Simulation summary

With LDA, we obtain for SnGeS2Se2 [Pm] (remark: doubtful: the gap is so narrow that the bands may be crossed or inverted) a theoretical band gap of 0.1 eV.
With r²SCAN, we obtain for monoclinic CrKSb2S7 [C2] a theoretical band gap of 1.2 eV.
Calculations on a 2D sheet of WSeTe with PBE yield a theoretical band gap of 1.5 eV.
Calculations on rhombohedral Sn2SSe [R-3m] with HSE06 (remark: doubtful: the k-points may have missed a band edge, or a crossing of bands) yield a theoretical band gap of 0.3 eV.
Calculations on the (0001) face of alpha-quartz GeO2 (film thickness 5.6 Å) with HSE06@PBE yield a theoretical band gap of 3.9 eV. In the lab, bulk GeO2 (hexagonal, quartz type, P3121) shows a band gap of 6.6 eV.
With LDA, we obtain for a 2D sheet of monoclinic GaTe (1L) a theoretical band gap of 1.5 eV. Experimentally, GaTe (C2/m) has a band gap of 1.67 eV (nanostructure, 4 layers, room-temperature photoluminescence peak).
Calculations on a 2D sheet of Bi2Te2Se with HSE06@PBE yield a theoretical band gap of 1.5 eV.
Calculations on the (001) face of monoclinic NbMnSi2 [P21] (film thickness 9.5 Å) with PBEsol yield a theoretical band gap of 0.0 eV.
Calculations on the (11-20) face of trigonal Zn2CdMgS4 [P3m1] (film thickness 5.9 Å) with PBE yield a theoretical band gap of 2.9 eV.
With PBEsol, we obtain for the (100) face of tetragonal Pb5S2Se2Te [I4mm] (film thickness 8.6 Å) a theoretical band gap of 0.8 eV.
With HSEsol, we obtain for a 2D sheet of rhombohedral WSTe [R3m] (2-layer slab) a theoretical band gap of 0.6 eV.
With HSEsol, we obtain for the (100) face of monoclinic Ge4Si [C2/m] (11.4 Å thick hydrogen-passivated film) (remark: doubtful: the cell's symmetry or starting geometry may have kept it from a lower structure) a theoretical band gap of 1.6 eV. Experimentally, bulk Ge0.8Si0.2 (diamond, random alloy, Fd-3m) has a band gap of 0.85 eV (300 K).
With PBE, we obtain for the (11-20) surface of In2PSb [R3m] (4.4 Å film) a theoretical band gap of 1.5 eV.
With PBE0@PBE, we obtain for a sheet of WMoO6 [Pm] (1 layer) a theoretical band gap of 3.5 eV.
With PBE, we obtain for the (100) face of orthorhombic Mo2AsP [Pmn21] (film thickness 8.3 Å) a theoretical band gap of 0.0 eV.
Calculations on the (11-20) face of rhombohedral BiSb [R3m] (film thickness 11.0 Å) with HSE06 (remark: doubtful: the step to a band edge, which was taken from another method's bands, may not hold here) yield a theoretical band gap of 0.2 eV.
With PBEsol, we obtain for a (0001)-oriented slab of Al2Mg (≈7-Å-thick layer, film plane {111} in the underlying cubic frame) a theoretical band gap of 0.0 eV.
Calculations on the (001) face of monoclinic TaAlO4 [C2/m] (film thickness 6.2 Å) with PBE0@PBE yield a theoretical band gap of 7.0 eV.
Calculations on a (100)-oriented slab of NbSiAs (about 10 Å thick, with gallium in place of the outermost arsenic) with PBEsol yield a theoretical band gap of 0.0 eV.
Calculations on tetragonal Zn2Li2AsP [P-4m2] with HSEsol yield a theoretical band gap of 1.4 eV.
Calculations on Hf2ZrS6 [C2/m] with PBE+rVV10L yield a theoretical band gap of 0.7 eV.
With PBE+SOC, we obtain for the (101) face of bct Sn [I4/mmm] (film thickness 11.0 Å) a theoretical band gap of 0.0 eV. In the lab, bulk Sn (α) shows a band gap of 0.0 eV (0 K, direct).
With r2SCAN+rVV10, we obtain for monoclinic MnC2O6 [P21/c] a theoretical band gap of 2.0 eV.
With r²SCAN, we obtain for rhombohedral LuNaS2 [R-3m] a theoretical band gap of 2.6 eV.
With PBE0@PBE, we obtain for a 2D sheet of orthorhombic MoWS4 [Pmma] (1L) a theoretical band gap of 3.0 eV. Experiment gives MoWS4 (alloy, P63/mmc) a band gap of 2.2 eV (1 layer, 300 K, scanning tunnelling spectroscopy).
Calculations on monoclinic TiGe2O6 [C2] with r2SCAN+rVV10 yield a theoretical band gap of 4.6 eV.
With HSE06@PBE, we obtain for monoclinic Mo3WS8 [Pm] a theoretical band gap of 1.3 eV.
Calculations on Ba2SrTiMoO8 [R3m] with HSE06 yield a theoretical band gap of 4.3 eV.
Calculations on orthorhombic ZnSn3O4 [Pmm2] with r2SCAN+D3(BJ) yield a theoretical band gap of 0.6 eV.
With r2SCAN+D3(BJ), we obtain for a 2D sheet of Ga2TeSe a theoretical band gap of 1.8 eV.
With PBE+D3(BJ), we obtain for a 2D sheet of α-MgCl2 [R-3m] (4-layer slab) a theoretical band gap of 5.7 eV. In the lab, bulk MgCl2 (R-3m) shows a band gap of 9.2 eV.
With LAK, we obtain for a 2D sheet of monoclinic MoSSe [Pm] (1L) a theoretical band gap of 1.8 eV. As measured, MoSSe (P3m1) has a band gap of 1.96 eV (film, 1 layer, 13 K, scanning tunnelling spectroscopy).